| Compound | Space group | System | Theory | Remark | V/N [Å3/atom] | observed |
|---|---|---|---|---|---|---|
| NaCaLuH6 | P-6 | 10 GPa | r2SCAN+rVV10 | - | 9.2 | - |
| NaCl-type lithium bromide | - | - | AM05 | - | 20.8 | volume = 20.81 Å³/atom (diffraction) |
| BeAg2GeTe3Se | P1 | - | PBEsol | - | 26.4 | - |
| α-TiPt | - | - | LDA | - | 14.8 | TiPt (Pm-3m): volume = 16.26 Å³/atom (diffraction) |
| Y3AsBi2 | P-3m1 | - | r2SCAN | - | 29.1 | - |
| CaAu2Al | P63/mmc | - | PBEsol | - | 20.2 | - |
| α-PbO2-type tin dioxide | Pbcn | - | rigid-ion Morse (force field) | - | 11.8 | SnO2 (P42/mnm): volume = 11.92 Å³/atom (diffraction) |
| Pt4Au | C2/m | - | PET-OMat-S (machine-learned potential) | - | 16.0 | - |
| ordered MgSe0.125S0.125Te0.75 | Pm | - | TPSSh | - | 31.4 | - |
| SrMgO2 | P3121 | - | PBEsol | - | 15.2 | - |
| Pb6S5Te | C2/m | - | PBEsol | - | 27.0 | - |
| Nb6ReAl | Pm-3 | - | r2SCAN+D3(BJ)+SOC | - | 17.0 | - |
| Sc3Al2GaN6 | P3m1 | - | OFR2 | - | 12.5 | - |
| silica | P-3m1 | - | rev-vdW-DF2 | - | 9.5 | SiO2 (P3221): volume = 12.57 Å³/atom (diffraction) |
| LuNi3Cu2 | P6/mmm | - | HSE06 | - | 13.6 | - |
| MoPd4 | R-3m | biaxial ε_∥ = -0.75%, (0001) plane | HSE06 | - | 14.8 | - |
| CsTaAs2 | I-42d | - | PBEsol | - | 37.2 | - |
| Mo2N | R-3m | - | HISS | - | 11.6 | Mo2N (I41/amd): volume = 11.76 Å³/atom (diffraction) |
| B4N3P | Cm | - | PBEsol | - | 7.2 | - |
| Y4N2O3 | C2/m | - | r2SCAN | - | 15.7 | - |
| Sr2RuAlO6 | Fm-3m | biaxial ε_∥ = +0.5%, (001) plane | HSE06 | not the ground state | 11.4 | - |
| Hf3TaN4 | P4/mmm | - | HSE06 | - | 11.3 | - |
| ordered Cu2Sn0.5Si0.5S3 | Cm | biaxial ε_∥ = -3.6%, (001) plane | PET-OMat-S (machine-learned potential) | - | 18.2 | - |
| Pd3In | Pm-3m | +1.6% uniaxial strain along [110] | HSEsol | - | 15.5 | - |